DFT results

| Formula | Symmetry | Functional | Formation energy [eV atom⁻¹] | observed |
|---|---|---|---|---|
| Ba2ScF7 | Immm, #71 | DFT-r2SCAN | -4.14 | - |
| B2 TlBr | - | r2SCAN+rVV10 | -0.95 | formation enthalpy = -172.5 kJ/mol (298 K) |
| Na2LiSb | P63/mmc, #194 | DFT-PBE | -0.51 | - |
| LuNi2B2C | I4/mmm | DFT-r2SCAN | -0.55 | - |
| Ta2AuBe2 | Cmmm, #65 | DFT-r2SCAN | -0.22 | - |
| Li2PdSn | Fm-3m, #225 | DFT-r2SCAN | -0.44 | - |
| MgTa2C3 | Immm | DFT-r2SCAN | -0.35 | - |
| TlGa2AsSe6 | P1 | r2SCAN+rVV10 | -0.44 | - |
| SrBrCl | P4/nmm, #129 | DFT-r2SCAN | -2.62 | - |
| Li3AlF6 | R3, #146 | BEEF-vdW | -3.34 | Li3AlF6 (C2/c): formation enthalpy = -3384 kJ/mol, or -3.507 eV/atom (298 K, NIST-JANAF thermochemical tables) |
| Lu3Ni4Ir2B3 | C222, #21 | DFT-r2SCAN | -0.65 | - |
| CaPdSn | F-43m, #216 | DFT-r2SCAN | -0.66 | - |